Computed values

We ran MS2 on α-cadmium sulfate (No. 31) (remark: doubtful: it includes the strain energy of another functional's geometry) and found that its formation energy is -1.45 eV per atom. Experiment gives CdSO4 (Pmn21) a formation enthalpy of -933.4 kJ/mol (single crystal, 298 K). When rhombohedral Cd2O6SnTi (No. 146) ((0001) plane strained biaxially by -0.8%) is calculated with GGA-PBEsol, the energy relative to the unstrained cell is 1.984 meV/atom and the mean in-plane stress, positive in tension is -2.579 GPa. When tetragonal CoTa2 (No. 140) is calculated with LDA (VWN), the density of states within about 0.2 eV of the Fermi level is 0.827 states/eV per atom. When stannite Cu2CdSnSe4 (I-42m) (+2% uniaxial strain along [110]) is calculated with r²SCAN, the energy relative to the unstrained cell is 1.885 meV/atom and the uniaxial stress, positive in tension is 1.249 GPa. We ran MACE-MPA-0 (machine-learned potential) on tetragonal Si8TaW3 (No. 139) ([001] axis strained uniaxially by +1%) and found that its energy relative to the unstrained cell is 2.503 meV/atom and its uniaxial stress, positive in tension is 5.841 GPa. When orthorhombic GeNbSiTi (No. 47) is calculated with GGA-PBE, the formation energy is -0.37 eV per atom. We ran vdW-DF-cx on rhombohedral ordered LiTa0.5Nb0.5O3 (No. 146) and found that its hole mass (harmonic mean over directions) is 1.978 m_e. We ran GGA-PBE on hexagonal sodium telluride (No. 194) and found that its volume is 28.3 Å³ per atom. Measurements on Na2Te (Fm-3m) find a volume of 32.42 Å³/atom (diffraction). We ran GGA-PBE on rhombohedral ordered ZnSe0.5Te0.5 (No. 160) and found that its calculated band gap is 0.57 eV. In experiments on ZnSe0.5Te0.5 (alloy, F-43m), the band gap is 2.12 eV. We ran HSE06+D3(BJ) on Cd4Hg2SSe5 (P3m1) and found that its calculated band gap is 0.72 eV. We ran r²SCAN on rock-salt RbBr (Fm-3m) (at 3 GPa) and found that its mean electron effective mass is 0.36 electron masses. We ran GGA-PBEsol on tetragonal lanthanum copper oxysulfide (No. 129) and found that its volume is 16.2 Å³ per atom. As measured, it has a volume of 17.00 Å³/atom (diffraction). We ran GLLB-SC on trigonal C2Na2Pd (No. 164) (+2% (0001) biaxial strain, out-of-plane dimension fixed) (remark: doubtful) and found that its hole mass (harmonic mean over directions) is 0.813 m_e. We ran DFT-LDA on monoclinic GeNa4O3 (No. 9) and found that its formation energy is -1.60 eV per atom. When Y2Pd2Pb (P4/mbm) is calculated with r²SCAN (remark: doubtful), the density of states within about 0.2 eV of the Fermi level is 0.497 states/eV per atom. We ran GGA-PBEsol on a sheet of In2Te3 (on the lattice of Sb2Te3) and found that its electron affinity is 4.07 eV. When orthorhombic vanadium disulfide (No. 60) is calculated with MACE-MPA-0 (machine-learned potential), the formation energy is -0.74 eV per atom. When rutile hafnium oxide (No. 136) (at 9 GPa) is calculated with GGA-PBEsol, the enthalpy relative to the fluorite structure is 89.13 meV/atom. We ran HSE06@PBE on a sheet of GeSb2Te4 (remark: doubtful: differences from other cells or methods may come from unequal k-meshes, smearings or other settings) and found that its electron affinity is 4.47 eV. We ran GGA-PBEsol on Ti (P6/mmm) and found that its elastic Debye temperature is 465.6 K. Experimentally, Ti (α, P63/mmc) has a Debye temperature of 420 K (calorimetric). We ran GGA-PBEsol on monoclinic CdCu2O4Sn (No. 12) ((001) plane strained biaxially by +1%) and found that its lattice constant a is 11.88 Å, its lattice constant b is 3.291 Å, its lattice constant c is 5.869 Å, its density is 6.238 g/cm³, its mean distance to the nearest neighbour is 1.920 Å and its shortest distance from O to its first shell of neighbours is 1.836 Å. When epsilon-Ti2N (P42/mnm) (-0.8% biaxial strain in the (001) plane) is calculated with GFN1-xTB (tight binding), the energy relative to the unstrained cell is 1.271 meV/atom and the mean in-plane stress, positive in tension is -2.210 GPa. When HfTiSi2O8 (P2) is calculated with r²SCAN, the formation energy is -3.13 eV per atom. We ran GGA-PBEsol on CaMgMn2Bi4 (Pmm2) (at 4 GPa) and found that its net magnetic moment is 0.00 μB per atom. When Mn4GaP8 (I41/a) is calculated with GGA-PBE, the largest spin moment on one atom is 0.170 μB. We ran GGA-PBE on hexagonal O8SiSn6 (No. 186) ([0001] axis strained uniaxially by -1%) and found that its lattice constant a is 7.423 Å, its lattice constant c is 11.94 Å, its density is 5.063 g/cm³, its mean distance to the nearest neighbour is 1.956 Å, its shortest distance from Sn to its first shell of neighbours is 2.091 Å and its longest distance from Sn to its first shell of neighbours is 2.116 Å. Measurements on unstrained O8SiSn6 (P63mc) find a = 7.374, c = 11.96 Å (diffraction). We ran PET-MAD-S 1.6 (machine-learned potential) on tetragonal GeO8Zr3 (No. 121) ([110] axis strained uniaxially by -2%) and found that its volume is 10.9 Å³ per atom. In experiments on unstrained GeO8Zr3 (I-42m), the volume is 10.91 Å³/atom (diffraction). We ran MACE-MPA-0 (machine-learned potential) on tetragonal GdIr2KS6 (No. 123) (at 2 GPa) and found that its volume is 20.1 Å³ per atom. When orthorhombic CoO5SbSr2 (No. 46) is calculated with PBE+U, the volume is 15.4 Å³ per atom. We ran DFT-LDA on hexagonal Al6CuNi (No. 187) and found that its density of states within about 0.2 eV of the Fermi level is 0.496 states/eV per atom. When RbFe2Se3 (Cmcm) (on the lattice of CsFe2Se3) is calculated with AM05, the density of states within about 0.4 eV of the Fermi level is 0.780 states/eV per atom, the spin polarisation near the Fermi level is 19.75 % and the largest spin moment on one atom is 2.585 μB. When cubic GeIn (No. 221) is calculated with MACE-MPA-0 (machine-learned potential) (remark: without LO-TO splitting), the highest zone-center phonon frequency is 97 cm⁻¹.